First-principles data

We ran SevenNet-0 (machine-learned potential) on Cu3In2Sn in Amm2, #38 and found that its formation energy is 0.10 eV per atom.
When Mg2BeCd3Te6 in P3m1, #156 (biaxial ε_∥ = -1.5%, (0001) plane) is calculated with HSE06 hybrid DFT, the computed direct band gap is 1.938 eV, the harmonic average of the effective mass of holes over crystal directions is 0.345 m_e, the strain energy per atom is 3.553 meV per atom and the average in-plane stress (tensile positive) is -1.097 GPa.
When RuCo2Ni in Cm, #8 ([100]–[010] shear strain: +1.5%) is calculated with rSCAN, the computed E_gap is 0.00 eV.
In experiments on unstrained HgTe (F-43m), the shear modulus is 14.6 GPa (290 K, Hill average from single-crystal stiffnesses) and the Young's modulus is 39.4 GPa (290 K, Hill average from single-crystal stiffnesses). We ran Stillinger-Weber (force field) on wurtzite HgTe in P63mc (on the lattice of CdTe) and found that its VRH shear modulus G is 14.42 GPa, its Hill Young's modulus E_H is 38.74 GPa, its C11 is 61.57 GPa, its C12 is 32.59 GPa, its C13 is 29.55 GPa and its C33 is 64.62 GPa.
When InGaSSe in R3m, #160 (biaxial ε_∥ = -1.6%, (0001) plane) is calculated with HSE06+D3, the length of lattice vector a is 3.739 angstrom, the lattice parameter c is 49.96 angstrom, the crystallographic density D_x is 4.868 g/cc, the average nearest-neighbor distance is 2.474 angstrom, the shortest Ga–X distance (X in the first shell) is 2.376 angstrom and the distance from Ga to its farthest first-shell neighbor is 2.628 angstrom.
When Mn8Sn in I4/mmm (-1% uniaxial strain along [001]) is calculated with OFR2, the N(E) within ~0.2 eV of E_F is 1.089 states/eV per atom.
When CaAs2O4 in I4/mmm, #139 is calculated with SevenNet-0 (machine-learned potential), the formation energy is -1.59 eV per atom.
We ran PET-OMat-S (machine-learned potential) on Ta5Mn4Ni in P4/mmm, #123 (P = 4 GPa) and found that its atomic volume is 14.1 Å^3/atom.
We ran GGA-PBEsol on Ni3Co3Ga2 in Pmmm, #47 (biaxial ε_∥ = +1.2%, (001) plane) and found that its atomic volume is 11.1 Å^3/atom.
When Pt5Mn in P4/mmm is calculated with r2SCAN meta-GGA (remark: not the ground state), the net magnetization is 0.60 μB per atom.
As measured, C4H12Al2B12Cl12 (P21/c) has a volume of 15.47 Å³/atom (100 K, diffraction). When C4H12Al2B12Cl12 in P21/c, #14 is calculated with SevenNet-0+D3(BJ) (machine-learned potential), the atomic volume is 15.2 Å^3/atom.
In experiments on GeSe (Pnma) at ambient pressure, the volume is 22.57 Å³/atom (diffraction). We ran r2SCAN meta-GGA on GeSe in P63/mmc (at 2 GPa) and found that its atomic volume is 22.0 Å^3/atom.
We ran r2SCAN meta-GGA on TiIrSi in Pnma, #62 and found that its distance from Si to its farthest first-shell neighbor is 2.714 angstrom.
When MgHgZn2Te4 in Amm2, #38 (under biaxial strain of +2% in the (010) plane, other dimensions fixed) is calculated with r2SCAN meta-GGA, the strain energy per atom is 7.668 meV per atom and the average in-plane stress (tensile positive) is 1.918 GPa.
When Ca2Ir3As4 in P4mm, #99 ([001] axis strained uniaxially by -1.5%) is calculated with r2SCAN meta-GGA, the atomic volume is 19.0 Å^3/atom.
We ran GGA-PBEsol on La2AgPtGa4Al8 in I4/mmm, #139 and found that its wavenumber of the lowest-lying optical phonon at the Brillouin zone centre (negative if imaginary) is 74.91 cm-1.